First-principles data

We ran DFT-r2SCAN on Mg2HfPd9 [P4/mmm] and found that its a-axis lattice constant is 3.954 angstrom and its unit-cell edge length c is 11.84 angstrom.
We ran DFT-r2SCAN on Hf_Zr in Al3FeZr3Si2 [P-62m] (11.1% Hf) and found that its a-axis lattice constant is 6.595 angstrom, its unit-cell edge length c is 3.923 angstrom, its average of the 11 shortest interatomic distances from the doping site is 2.917 angstrom and its relative variation of the volume per atom is -0.280 %.
When Pb_Sb in Y4SiSb2 [I-42d] (1 in 8) is calculated with DFT-r2SCAN, the a-axis lattice constant is 8.994 angstrom, the unit-cell edge length c is 9.283 angstrom, the average of the 8 shortest interatomic distances from the doping site is 3.197 angstrom and the relative variation of the volume per atom is 0.529 %.
When In6GaP6Sb [Cm] is calculated with DFT-r2SCAN, the a-axis lattice constant is 7.261 angstrom, the unit-cell parameter b is 4.192 angstrom and the unit-cell edge length c is 24.22 angstrom.
When Ta substituting for V (site 2 of 2) in V4MnIr5 [P4/mmm] (12.5% Ta) is calculated with DFT-PBEsol, the a-axis lattice constant is 2.713 angstrom, the unit-cell edge length c is 18.33 angstrom, the average of the 12 shortest interatomic distances from the doping site is 2.731 angstrom and the relative variation of the volume per atom is 1.868 %.
When Se_O (next to 1 W) in tungsten(VI) oxide [P6_3cm] (1 in 18) is calculated with DFT-HSE06, the a-axis lattice constant is 7.362 angstrom, the unit-cell edge length c is 7.745 angstrom, the ⟨d_NN⟩ at the dopant site is 2.453 angstrom and the relative variation of the volume per atom is 1.464 %.
We ran DFT-r2SCAN on V5B2P [I4/mcm] and found that its a-axis lattice constant is 5.706 angstrom and its unit-cell edge length c is 10.55 angstrom.
When Cr_Ti in H-phase AlTi2N (1 in 16) is calculated with DFT-r2SCAN, the a-axis lattice constant is 2.967 angstrom, the unit-cell edge length c is 13.61 angstrom, the average of the 3 shortest interatomic distances from the doping site is 2.073 angstrom and the relative variation of the volume per atom is -0.799 %.
When Ta3C2 [R-3m] is calculated with DFT-r2SCAN, the a-axis lattice constant is 3.134 angstrom and the unit-cell edge length c is 22.42 angstrom.
We ran DFT-r2SCAN on Pb substituting for Mg (6-fold site) in SrMg5 [P6/mmm] (6.67% Pb) (remark: doubtful: differences from other cells or methods may come from unequal k-meshes, smearings or other settings) and found that its a-axis lattice constant is 6.237 angstrom, its unit-cell edge length c is 4.973 angstrom and its average of the 6 shortest interatomic distances from the doping site is 3.083 angstrom.
When Si_Ge in hafnium germanate [C2/c] (1 in 4) is calculated with DFT-r2SCAN, the a-axis lattice constant is 6.809 angstrom, the unit-cell parameter b is 10.46 angstrom, the unit-cell edge length c is 4.815 angstrom, the average of the 4 shortest interatomic distances from the doping site is 1.666 angstrom and the relative variation of the volume per atom is -1.388 %.
As measured, ZnLaAsO (P4/nmm) has a = 4.103, c = 9.078 Å (powder, X-ray diffraction). When ZrCuSiAs-type ZnLaAsO [P4/nmm] is calculated with DFT-r2SCAN, the a-axis lattice constant is 4.091 angstrom and the unit-cell edge length c is 9.105 angstrom.
When Al_Sn in SnAuAs [P3m1] (1 in 9) is calculated with DFT-r2SCAN, the a-axis lattice constant is 3.941 angstrom, the unit-cell edge length c is 4.786 angstrom, the average of the 6 shortest interatomic distances from the doping site is 2.635 angstrom and the relative variation of the volume per atom is -1.160 %.
When a (100) film of Ba2MgAsSb (about 10 Å thick (on the ordered crystal's own axes)) is calculated with DFT-PBEsol, the a-axis lattice constant is 7.920 angstrom, the unit-cell parameter b is 18.11 angstrom, the average distance from each atom to its closest neighbor is 2.914 angstrom and the out-of-plane distance between the outermost atoms is 7.969 angstrom.
We ran DFT-r2SCAN on La substituting for Ba (12-fold site) in Ba8Sr6Ir [R-3] (1 in 16) and found that its a-axis lattice constant is 11.71 angstrom, its unit-cell edge length c is 21.68 angstrom, its average of the 12 shortest interatomic distances from the doping site is 4.370 angstrom and its relative variation of the volume per atom is -2.088 %.
We ran DFT-r2SCAN on Sn3Ge4S3Te4 [Cm] and found that its a-axis lattice constant is 7.885 angstrom, its unit-cell parameter b is 4.149 angstrom, its unit-cell edge length c is 23.79 angstrom and its conventional unit-cell parameter β is 99.54 deg.
We ran DFT-r2SCAN on Sc9Hf6As2N10 [Cm] (far pair) and found that its a-axis lattice constant is 10.98 angstrom, its unit-cell parameter b is 10.02 angstrom, its unit-cell edge length c is 8.122 angstrom and its minimum As–As separation is 4.780 angstrom.
We ran DFT-HSE06 on SnZnPSb [Cc] and found that its a-axis lattice constant is 8.487 angstrom, its unit-cell parameter b is 8.490 angstrom, its unit-cell edge length c is 7.300 angstrom, its calculated density is 5.209 g/cm^3, its average distance from each atom to its closest neighbor is 2.498 angstrom and its conventional unit-cell parameter β is 125.3 deg.
When Bi_Pb (site 4 of 7) in Pb7S3SeTe3 [Cm] (1 in 21) is calculated with DFT-r2SCAN, the a-axis lattice constant is 7.643 angstrom, the unit-cell parameter b is 4.388 angstrom, the unit-cell edge length c is 25.52 angstrom, the average of the 6 shortest interatomic distances from the doping site is 2.941 angstrom and the relative variation of the volume per atom is 0.072 %.
We ran DFT-HSE06 on a 2D form of MoWSe2Te2 and found that its a-axis lattice constant is 3.397 angstrom, its unit-cell parameter b is 5.882 angstrom and its out-of-plane distance between the outermost atoms is 3.626 angstrom.
When Si_Ga (site 2 of 2) in AlGa3As4 [Pmm2] (1 in 12) is calculated with DFT-r2SCAN, the a-axis lattice constant is 4.012 angstrom, the unit-cell parameter b is 8.024 angstrom, the unit-cell edge length c is 5.680 angstrom, the average of the 4 shortest interatomic distances from the doping site is 2.402 angstrom and the relative variation of the volume per atom is 0.216 %.
When Zr6C5O [C2/m] is calculated with DFT-r2SCAN, the a-axis lattice constant is 5.750 angstrom, the unit-cell parameter b is 9.957 angstrom and the unit-cell edge length c is 5.748 angstrom.
When NbNi2Al [P63/mmc] is calculated with DFT-r2SCAN, the a-axis lattice constant is 4.019 angstrom and the unit-cell edge length c is 7.669 angstrom.
When Cu4PdU [F-43m] is calculated with DFT-r2SCAN, the a-axis lattice constant is 6.976 angstrom.
When Br_S (site 1 of 3) in Cu2AgPS4 [Pmn2_1] (1 in 16) is calculated with DFT-r2SCAN, the a-axis lattice constant is 7.628 angstrom, the unit-cell parameter b is 6.492 angstrom, the unit-cell edge length c is 6.136 angstrom, the average of the 4 shortest interatomic distances from the doping site is 2.647 angstrom and the relative variation of the volume per atom is 2.846 %.
We ran DFT-r2SCAN on C_N (site 2 of 6) in TiZrN2 [P3m1] (16.7% C) and found that its a-axis lattice constant is 3.144 angstrom, its unit-cell edge length c is 15.34 angstrom, its average of the 6 shortest interatomic distances from the doping site is 2.167 angstrom and its relative variation of the volume per atom is 1.230 %.
When P substituting for Sb in Ba2InSbO6 [Fm-3m] (1 in 4) is calculated with DFT-r2SCAN, the a-axis lattice constant is 8.212 angstrom, the average of the 6 shortest interatomic distances from the doping site is 1.779 angstrom and the relative variation of the volume per atom is -3.003 %.
When Ni_Cu (next to 4 Cu, 2 Ge and 6 Zn) in Zn5Cu6Ge [P2/m] (1 in 12) is calculated with DFT-r2SCAN, the a-axis lattice constant is 4.316 angstrom, the unit-cell parameter b is 5.501 angstrom, the unit-cell edge length c is 6.557 angstrom, the average of the 12 shortest interatomic distances from the doping site is 2.608 angstrom and the relative variation of the volume per atom is -0.822 %.
When Al_Cr in Ir3Cr [Pm-3m] (1 in 8) is calculated with DFT-PBEsol, the a-axis lattice constant is 3.780 angstrom, the average of the 12 shortest interatomic distances from the doping site is 2.707 angstrom and the relative variation of the volume per atom is 0.259 %.
When Zr_Ti (site 1 of 6) in V2Ti6CN3 [Cm] (1 in 18) is calculated with DFT-r2SCAN, the a-axis lattice constant is 9.739 angstrom, the unit-cell parameter b is 4.034 angstrom, the unit-cell edge length c is 8.473 angstrom, the average of the 3 shortest interatomic distances from the doping site is 2.190 angstrom and the relative variation of the volume per atom is 1.359 %.
When Ru5Co [R32] is calculated with DFT-PBEsol, the a-axis lattice constant is 4.597 angstrom and the unit-cell edge length c is 12.60 angstrom.
When LaLuO2 [R-3m] is calculated with DFT-r2SCAN, the a-axis lattice constant is 3.396 angstrom and the unit-cell edge length c is 18.08 angstrom.